r²SCAN predicts that Ag6ClF7 in R3 has a DOS effective mass md* of the conduction band of 16 m₀, a Nc at 300 K of 1.6e+21 per cm³, an energy difference between the first and second conduction bands of 1.58 eV, a mh* of 1.7 m₀, a mdh* of 7.9 m₀ and an effective DOS Nv (T = 300 K) of 5.5e+20 per cm³.
r²SCAN gives La4RhAu3 in Pmm2 a lightness (L*) of 76, an a* value of 2, a CIELAB yellow-blue coordinate b* of 6 and a colour coordinate C* (CIELAB) of 6.
r²SCAN predicts that SnSrF6 in R-3 has an ab-plane hole mass of 17 m₀ and a mh* along c of 44 m₀.
r²SCAN predicts that FeRhPdPt in I-4m2 has an absolute value of the spin moment μS at the Fe site (SOC included) of 3.44 μ_B, an absolute value of the spin moment μS at the Rh site (SOC included) of 0.98 μ_B, an absolute value of the spin moment μS at the Pd site (SOC included) of 0.42 μ_B, an absolute value of the spin moment μS at the Pt site (SOC included) of 0.48 μ_B and a net spin magnetic moment including spin–orbit interaction of 5.11 μB per formula unit.
r²SCAN gives AgCu3Ba2As4 in P-4m2 a distance between the nearest copper and arsenic atoms of 2.53 angstrom, a distance between the nearest silver and arsenic atoms of 2.66 angstrom and a distance between the nearest barium and arsenic atoms of 3.38 angstrom.
r²SCAN gives Zr5AsP4 in Immm an interband part of Im ε(ω) at a photon energy of 3 eV of 12 and an interband part of Im ε(ω) at a photon energy of 5 eV of 9.6.
r²SCAN gives TiHf2Sc3N6 in C2/m a volume-specific absorption cross-section σ_abs/V of a small sphere in H₂O (400–700 nm) of 37 μm²/μm³ and a volume-specific absorption cross-section σ_abs/V of a small sphere in H₂O (700–1350 nm) of 6.7 μm²/μm³.
r²SCAN predicts that Ni4NaP3 in P4/mmm has a hyperbolic spectral bandwidth Δ(ħω) of 0.00 eV and an average interband dielectric loss factor ε″ over the 800–2500 nm band of 28.
r²SCAN predicts that GaCuPtNi in Pmmm has a N(EF) with SOC of 0.29 per eV per atom.
r²SCAN+rVV10 predicts that Bi2Rh in Pnnm has an EFG Vzz (Rh) of 4.50 ×10²¹ V/m², an electric field gradient asymmetry η at the rhodium nucleus of 0.55, an EFG Vzz (Bi) of -40.0 ×10²¹ V/m², an electric field gradient asymmetry η at the bismuth nucleus of 0.37, a Bi quadrupolar coupling constant CQ (absolute value) of 408 MHz and a frequency of the uppermost Bi NQR line of 67.2 MHz.
r²SCAN predicts that AgCu3 in C2/m has a plasma frequency of 7.81 eV, an rms electron group velocity at EF of 10.3 ×10⁵ m/s, a resistivity–mean free path product (ρλ) of 8.64 ×10⁻¹⁶ Ω m², a lowest plasma frequency ωp of 7.56 eV, a Drude plasma energy (maximum over directions) of 8.11 eV and an electrical resistivity times electron mean free path (ρ·λ) for transport along the best axis of 8.27 ×10⁻¹⁶ Ω m².
r²SCAN shifted to the HSE06 gap gives calcite-type InBO3 in R-3c a static refractive index n(0) of 1.79, a high-frequency dielectric constant of 3.21, an index of refraction n for 589 nm light of 1.81, a Δn(λ → ∞) of 0.079, a birefringence at a wavelength of 589 nm of 0.084 and an Abbe value of 55. In experiments on it, the refractive index is 1.8782 (at 589.3 nm, in the basal plane, minimum-deviation prism).
r²SCAN gives Nb5Cu4Si4 in I4/m a volume-specific absorption cross-section σ_abs/V of a small sphere in H₂O (400–700 nm) of 13 μm²/μm³ and a volume-specific absorption cross-section σ_abs/V of a small sphere in H₂O (700–1350 nm) of 4.4 μm²/μm³.
r²SCAN + spin-orbit coupling gives YAgS2 in Pnma a VB spin splitting of 0.00 meV, a valence-band linear Rashba/Dresselhaus spin-splitting coefficient of 0.00 eV Å, a spin splitting ΔCB of 0.00 meV and a CB spin-splitting coefficient α of 0.00 eV Å.
r²SCAN gives Al2Ir2FeMnV2 in P-4m2 (remark: metallic, and in good metals electrons carry most of the heat) a Pugh ratio (K/G) of 1.91, a longitudinal sound velocity of 6.07 km/s, a speed of sound (transverse waves) of 3.37 km/s, an average sound speed v_avg of 3.76 km/s, a Debye temperature TD of 478 K and a κL,min of 1.3 W m-1 K-1.
r²SCAN gives Pd2RhCr in P4/mmm a normalized volume derivative of the magnetic moment, (V/M)(dM/dV) of 0.69 and a bulk modulus under hydrostatic loading of 189 GPa.
r²SCAN+rVV10 shifted to the HSE06 gap predicts that Pb2BaP2 in R-3m has an ordinary-ray index of refraction at a wavelength of 589 nm of 4.61 and a nc(589 nm) of 3.78.
r²SCAN gives Cu9Mg2Eu in P63/mmc an E_form of -0.13 eV per atom.
r²SCAN+U gives Cs2GeVF6 in Fm-3m a me* of 0.86 m₀.
r²SCAN+rVV10 predicts that La3P2S in P-3m1 has a lightness (L*) of 60, an a* value of -4, a CIELAB yellow-blue coordinate b* of 0.00 and a colour coordinate C* (CIELAB) of 4.
r²SCAN + spin-orbit coupling predicts that BN in P63/mmc has a VB spin splitting of 0.00 meV, a valence-band linear Rashba/Dresselhaus spin-splitting coefficient of 0.00 eV Å, a spin splitting ΔCB of 0.00 meV and a CB spin-splitting coefficient α of 0.00 eV Å.
r²SCAN gives tetragonal double perovskite Sr2CdWO6 in I4/m a slope of Eg versus pressure of -1.9 meV/GPa, a theoretical change in band gap per unit volumetric strain of 0.25 eV, a theoretical volume deformation potential of the minimum direct band gap of 0.25 eV and a bulk modulus under hydrostatic loading of 135 GPa.
r²SCAN shifted to the HSE06 gap gives NpMg3Rb2F12 in R-3m a direct absorption edge (α = 1 μm⁻¹) of 5.97 eV, a theoretical onset–gap separation (E_onset − E_gap) of 2.00 eV, a direct absorption edge (α = 10 μm⁻¹) of 7.14 eV, a direct optical absorption coefficient α at λ = 589 nm of 0.00 per μm and a η_max of an ideal 0.5 μm thick solar cell (direct transitions only) of 0.0 %.
r²SCAN shifted to the HSE06 gap + spin-orbit coupling predicts that PbNa2F4 in Fd-3m has a direct absorption edge (α = 10 μm⁻¹) of 5.09 eV, a direct optical absorption coefficient α at λ = 589 nm of 0.00 per μm and a η_max of an ideal 0.5 μm thick solar cell (direct transitions only) of 0.0 %.